DFT results

According to PET-OMAD-S+D3(BJ) (machine-learned potential), Sr2Br3I in P-6m2 (+1.5% biaxial strain in the (10-10) plane) has a V/N of 46 Å³/atom.
At the PET-OMat-S (machine-learned potential) level, trigonal IrNiCu in P3m1 (remark: without LO-TO splitting) shows a highest optical phonon frequency at Γ of 256 cm⁻¹.
At the PBE+D3(BJ) level, monoclinic SnPtSe4 in C2/m ((100)-plane biaxial strain: +1.2%) shows a V/N of 23 Å³/atom.
At the WC+SOC level, cubic chromium nitride (remark: not the ground state) shows a magnetic moment of 1.2 Bohr magnetons per atom.
According to r2SCAN+rVV10, VPtSe2Te2 in P2/m has a magnetic moment of 0.3 Bohr magnetons per atom.
At the GFN1-xTB (tight binding) level, tsumoite (bismuth monotelluride) shows a V/N of 31 Å³/atom. In the lab, BiTe (P-3m1) shows a volume of 33.89 Å³/atom (diffraction).
According to r2SCAN, cubic BaSrNiWO6 in F-43m (uniaxially strained by -1.6% along [001]) has a V/N of 13 Å³/atom.
According to r2SCAN, tetragonal yttrium tantalate in I-4m2 ((001)-plane biaxial strain: +1.6%) has a total energy per atom referenced to zero strain of 6.577 meV per atom and a mean in-plane normal stress in the tension-positive convention of 4.579 GPa.